formula	space group	system	functional	remark	E_vac − E_VBM [eV]	experiment
BiGeSbTe₄	R3m, no. 160	2D slab, 1L	r2SCAN+rVV10	doubtful	5.36	-
InGaO2	-	sheet	HSE	doubtful	7.97	-
RbFeS2	C2/c	(001) surface, 9.5 Å film	GGA-PBEsol	-	4.52	-
SnPt2S2Se4	C2	sheet, 2 layers	DFT-LDA	-	5.94	-
InN₂Sc	R3̄m, no. 166	(112̄0) face, 8.1 Å thick film	GGA-PBE	-	3.72	-
GaSb₃Se₄Te₂	-	2D slab	BLYP	doubtful	4.54	-
Ga2SSe	-	sheet	PBEsol+SOC	doubtful	6.08	-
epsilon-Bi₂O₃	-	(001) face, 5.6 Å thick film	GGA-PBEsol	-	6.51	-
SeTeW	-	neutral selenium vacancy in a sheet, 36-atom simulation cell	GGA-PBEsol	-	4.85	-
CdMgSe₂	R3m, no. 160	(112̄0) face, 8.5 Å thick film	revPBE+D3(BJ)	-	5.97	-
orthorhombic GeSe	-	2D slab, 4 layers thick	HSE06@PBE	-	4.82	GeSe (orthorhombic layered, Pnma): ionisation energy = 5.48 eV (XPS)
wurtzite CSn	-	(112̄0) face, 5.3 Å layer with hydrogen surface passivation	GGA-PBEsol	-	4.98	-
diamond-cubic Ge	-	(110) face, 6.0 Å layer with hydrogen surface passivation	GGA-PBE	-	4.66	-
Al₂GaP₃	Imm2, no. 44	(010) face, 17.5 Å thick film	r²SCAN	-	5.80	-
tetragonal CsO₄Re	I4₁/amd, no. 141	(001) face, 14.7 Å thick film	DFT-LDA	-	7.64	-
AsGa₂N	R3m, no. 160	(112̄0) face, 7.3 Å thick film	GGA-PBE	-	4.91	-
β-MgCl2	P-3m1	sheet, 3 layers	DFT-LDA	-	8.24	-
C₂Cs₂Pt	P3̄m1, no. 164	(112̄0) face, 8.6 Å thick film	LAK	-	2.08	-
GeO₄Si	C222₁, no. 20	(110) face, 10.2 Å thick film	PW91	-	8.40	-
CdS₂Sn	R3m, no. 160	2D slab, 3 layers thick	PBEsol+D3(BJ)	doubtful	6.40	-
BrGe₂N	Pmn2₁, no. 31	2D slab, 2 layers thick	rVV10	-	5.66	-
α-OSn	-	2D slab, 2 layers thick	r2SCAN+rVV10	-	4.71	OSn (P4/nmm): ionisation energy = 4.65 eV (film, p-type, measured in air, photoelectron spectroscopy in air)
wurtzite AlN	-	(101̄0) face, 10.8 Å thick film	GGA-PBE	-	5.74	AlN (P63mc): ionisation energy = 9.5 eV (air-exposed epitaxial film, unchanged after sputter and anneal, synchrotron ARUPS)
Bi2Te3	R-3m	sheet, 3 layers	DFT-LDA	-	5.15	Bi2Te3 (R-3m): ionisation energy = 5.3 eV (photoemission threshold)